GeSi8C9 [Imm2]; r2SCAN; volume: 10.5 Å³/atom
NbNS [R-3m]; HSE06; volume: 17.1 Å³/atom
Ca9Pd [Pnma]; r2SCAN; volume: 38.9 Å³/atom
NaFeS2 [Pna2_1]; r2SCAN; volume: 23.0 Å³/atom; vs measured: NaFeS2 (I222): volume 22.84 Å³/atom (diffraction)